Simulation summary

When a nickel interstitial defect (Ni_i) in cubic ordered CdTe0.875Se0.125 (space group F-43m) is calculated with the study of a defect (r2SCAN+rVV10, against HSE06's band edges), the defect formation energy for a midgap Fermi level, minimized over the allowed atomic chemical potentials is 1.52 eV and the midgap interstitial formation energy E_form relative to the elemental phase is 1.52 eV. We ran DFT-r2SCAN on Ba8Bi15PO48 (space group P312) and found that its net magnetic moment μ is 0.00 μB per atom. We ran DFT-r2SCAN on orthorhombic PtErSm (space group Pnma) (remark: 4f moments left out) and found that its net magnetic moment μ is 0.00 μB per atom. When interstitial Li in Ca6Sn2O (space group Fm-3m) is calculated with a hydrogen-like model (on r2SCAN's band mass) (remark: a hydrogen-like estimate), the defect donor level below the conduction band edge is 0.00 eV and the depth of the deepest CTL from the closest band edge is 0.00 eV. When triclinic NbTiSbO6 (space group P-1) is calculated with DFT-HSE06, the calculated energy band gap is 3.44 eV. When CsHg2 (space group Imma) is calculated with r2SCAN+rVV10, the B0 is 16 GPa. We ran r2SCAN+rVV10 on trigonal In2TaTi3C2 (space group P3m1) and found that its ΔHf is -0.75 eV/atom. When orthorhombic CoCu2LaBa2O7 (space group Pmmm) is calculated with DFT-r2SCAN, the G is 59 GPa and the Young modulus is 151 GPa. When the (011) surface of Pd4GeSb (space group Pnma) is calculated with DFT-r2SCAN, the surface formation energy is 1.03 J/m^2. When Cr3(PO4)2 (space group P21/c) is calculated with r2SCAN+U, the B0 is 104 GPa. We ran DFT-HSE06 on orthorhombic ScTeI (space group Pmmn) and found that its calculated smallest valence-to-conduction band separation at the same k-point is 1.37 eV and its calculated energy gap including spin-orbit interaction is 1.08 eV. We ran learned potential, on a structure that it relaxed and DFT didn't on the (01-15) surface of Fe2Co2Al (space group R-3m) (slab: large) and found that its adsorption energy of COOH predicted by a machine-learned interatomic potential on its own optimized structure, with no DFT optimization is -1.30 eV, its adsorption energy of HCOO predicted by a machine-learned interatomic potential on its own optimized structure, with no DFT optimization is -1.57 eV and its adsorption energy of COOH relative to that of HCOO from a machine-learned interatomic potential (geometry optimized with the potential, not with DFT) is 0.269 eV. We ran DFT-r2SCAN on monoclinic BeLiN (space group P21/c) and found that its V/N is 8.4 Å³ per atom. When it is measured, the volume is 8.58 Å³/atom (diffraction). When Ge3As2Te6 (space group R-3m) is calculated with DFT-r2SCAN, the crystal density is 6.13 g/cm3, the decomposition energy ΔEd (compound minus competing phases) is 60 meV per atom and the atomization energy per atom is 2.80 eV/atom. As measured, it has a density of 6.29 g/cm³ (trigonal, X-ray density). When the (1 1 0) facet of tetragonal TaZrN2 (space group P4/mmm) is calculated with r2SCAN+rVV10, the WF is 2.60 eV. When the (0001) facet of rhombohedral AlCu2Ba2 (space group R-3m) is calculated with RPBE (remark: on (0001), next to Ba), the Ea(H2(g) dissociative adsorption, RPBE) is 0.334 eV, the H2 dissociation TS energy (RPBE) is 0.33 eV and the final-state energy EFS for H2 dissociation (adjacent fragments, RPBE) is -0.84 eV.